Simulation summary

Cs2KRbAg2P2 in Pm by DFT (PBEsol) => volume 31 Å³ per atom
SrNi2Si2N in I4/mmm, +1% uniaxial strain along [100] by DFT (PBEsol) (remark: without LO-TO splitting) => highest zone-center phonon 944 cm⁻¹
Cu2HgTiSSe3 in Cm by DFT-LDA => volume 21 Å³ per atom
InGa3As4 in R3m by r2SCAN meta-GGA => formation energy -0.4 eV per atom
CaHOI in P63mc, at 1.5 GPa by GW (G₀W₀@r²SCAN) => calculated smallest direct gap 5.620 eV
W3Nb in Immm, orthorhombic by HISS => transverse speed of sound in a polycrystal 2.785 km/s, elastic Debye temperature 367.2 K
Hf2C in R-3m, rhombohedral by r2SCAN meta-GGA => phonon-limited resistivity at 300 K 36 μΩ cm
Pt3Co in Pm-3m, cubic, sheared by +1.2% between the [110] and [001] axes by MEAM (force field) (remark: without LO-TO splitting) => highest zone-center phonon 211 cm⁻¹
tetragonal PtS, -4.5% (100) biaxial strain, out-of-plane dimension fixed by r2SCAN meta-GGA (remark: without LO-TO splitting) => highest zone-center phonon 555 cm⁻¹
Ti2VSi6 in C222 by DFT (PBEsol) => bulk modulus 165 GPa
Al4Pt2RhMo in P4mm, tetragonal by HSE06 hybrid DFT => formation energy -0.9 eV per atom
In2WZr3C2 in P3m1, trigonal by r²SCAN+SOC => volume 17 Å³ per atom
ordered Ga0.4Sc0.4Al0.2N in R3m, rhombohedral, under an applied pressure of 12 GPa by r²SCAN+D3(BJ)-ATM => calculated smallest direct gap 1.778 eV
CaPtPb2O6 in Cmmm, +1.5% uniaxial strain along [100] by MACE-MPA-0 (machine-learned potential) => energy relative to the unstrained cell 1.463 meV/atom, uniaxial stress, positive in tension 2.108 GPa
In2B3As3Sb2 in Imm2, at 16 GPa by HSE12s => volume 18 Å³ per atom
Al4BNAs4 in R3m by PBEsol+D3(BJ) => calculated band gap 0.0 eV
Lu3Se2SF3 in R32, rhombohedral by DFT (PBEsol) => bulk modulus 108 GPa
ZnPtSr2N in P4/mmm, tetragonal by r2SCAN meta-GGA => phonon-limited resistivity at 300 K 16 μΩ cm
InS in Pnnm, -3% biaxial strain in the (010) plane by HSE06 hybrid DFT (remark: doubtful: the result may owe much to the strain of another method's geometry) => calculated smallest direct gap 2.391 eV; vs measured: unstrained InS (Pnnm): smallest direct gap 2.45 eV (single crystal, 290 K, electroreflectance)
BaHgS2 in R-3m by evGW0@r²SCAN => calculated band gap 4.5 eV
Bi2CdK4 in R-3m, rhombohedral by SCAN => formation energy -0.4 eV per atom
TaTlCs2Se4 in I-42m, tetragonal by DFT (PBEsol) => elastic constant C11 34.75 GPa, elastic constant C12 4.78 GPa, elastic constant C13 3.91 GPa, elastic constant C33 52.38 GPa, elastic constant C44 -0.21 GPa
Ir2Pt in Immm by DFT (PBEsol) => phonon-limited resistivity at 300 K 8 μΩ cm
FeCo2 in C2/c, monoclinic, +2.4% uniaxial deformation along [010] by BLYP => magnetic moment 1.9 μB per atom
BiCuOTe in P4/nmm, tetragonal, +0.75% uniaxial deformation along [100] by rev-vdW-DF2 => density of states within about 0.2 eV of the Fermi level 0.111 states/eV per atom
B4PSb3 in R3m, rhombohedral by PET-OMAD-S (machine-learned potential) (remark: without LO-TO splitting) => highest zone-center phonon 737 cm⁻¹
Sn2Ag2LaBa in P-3m1, trigonal by MACE-MPA-0 (machine-learned potential) => volume 30 Å³ per atom
LuAuOS in Cmme by DFT (PBEsol) => formation energy -1.9 eV per atom
AlIr2NbSr in I-4m2, tetragonal by DFT (PBEsol) => resistivity times mean free path, ρλ (in the basal plane) 16.17 10⁻¹⁶ Ω m², resistivity times mean free path, ρλ (along c) 16.75 10⁻¹⁶ Ω m², Poisson's ratio (Hill average) 0.388, longitudinal speed of sound in a polycrystal 4.276 km/s, transverse speed of sound in a polycrystal 1.828 km/s, elastic Debye temperature 227.9 K
RhAgF4 in Cmmm, orthorhombic by SevenNet-l3i5+D3(BJ) (machine-learned potential) => lowest optical phonon at the zone centre (negative if imaginary) 20.55 cm⁻¹
C40 CrSi2 in P6_222, hexagonal, uniaxial strain ∥ [0001]: -3.6%, transverse dimensions constant by HSE06 hybrid DFT => calculated band gap 1.2 eV; vs measured: unstrained CrSi2 (C40, P6222): band gap 0.35 eV (single crystal)
SnCuBa in P6_3/mmc, hexagonal by DFT-LDA => formation energy -0.4 eV per atom